Simulation summary

Na₄H₃Cl (Pm-3m, no. 221)
functional: DFT (LDA)
cell volume per atom: 16.3 Å³ per atom

GaAl2P3 (P3m1)
functional: DFT-PBEsol
cell volume per atom: 20.4 Å³ per atom

AlB2-type YB2 (P6/mmm)
functional: DFT-PBE
cell volume per atom: 12.1 Å³ per atom
measured: volume 12.12 Å³/atom (diffraction)

Co₂LaB₂ (I4/mmm, no. 139), uniaxial [001] strain of +1%
functional: DFT-r2SCAN
cell volume per atom: 13.3 Å³ per atom

Ni₂Ti₃ (P-3m1, no. 164)
functional: DFT-PBE
cell volume per atom: 15.4 Å³ per atom

kotulskite (palladium monotelluride)
functional: PET-OMat-S (machine-learned potential)
cell volume per atom: 22.0 Å³ per atom
measured: volume 21.17 Å³/atom (diffraction)

RuS2 (P42/mnm)
functional: DFT-PBE
cell volume per atom: 17.5 Å³ per atom
measured: RuS2 (Pa-3): volume 14.72 Å³/atom (diffraction)

rock-salt LaS (Fm-3m)
functional: PET-OMAD-S (machine-learned potential)
cell volume per atom: 24.7 Å³ per atom
measured: volume 24.24 Å³/atom (diffraction)

GaBNP (P3m1, no. 156), +2.4% biaxial strain parallel to (0001)
functional: AM05
cell volume per atom: 12.2 Å³ per atom

cubic tantalum(IV) carbide, at 8 GPa
functional: DFT-PBE
cell volume per atom: 11.0 Å³ per atom
measured: TaC (Fm-3m) at ambient pressure: volume 11.04 Å³/atom (diffraction)

cristobalite-type boron orthophosphate (I-4, no. 82), at 16 GPa
functional: rVV10
cell volume per atom: 8.8 Å³ per atom
measured: BPO4 (I-4) at ambient pressure: volume 10.38 Å³/atom (diffraction)

NaAg2 (Fd-3m)
functional: DFT-r2SCAN
cell volume per atom: 20.7 Å³ per atom
measured: volume 20.72 Å³/atom (diffraction)